Computed values

TiCrP (P-62m), +1.6% biaxial strain in the (0001) plane; MS-B86bl; volume per atom: 12.9 Å³/atom; vs experiment: unstrained TiCrP (P-62m): volume = 12.96 Å³/atom (diffraction)
MnRu (P4/mmm); HSE06 (remark: doubtful: it relaxed to a cell whose proportions differ from the given one's by over 8%); volume per atom: 14.9 Å³/atom
NbC (P-6m2); SevenNet-0 (machine-learned potential); volume per atom: 11.9 Å³/atom; vs experiment: NbC (Fm-3m): volume = 11.16 Å³/atom (diffraction)
CoZrLiSi (F-43m); MACE-MPA-0 (machine-learned potential); volume per atom: 13.2 Å³/atom
Al₄Co₂RhRu (I4/mmm), under biaxial strain of +1.5% in the (001) plane; SevenNet-l3i5 (machine-learned potential); volume per atom: 12.8 Å³/atom
Ca2Ti2SnO8 (C2/m), +1.5% uniaxial strain along [001]; HSE06; volume per atom: 12.9 Å³/atom
VAs (I41md); PBEsol; volume per atom: 14.6 Å³/atom
InAuPd₄ (C2/m), under biaxial strain of -0.8% in the (001) plane; PET-OMAD-S (machine-learned potential); volume per atom: 15.5 Å³/atom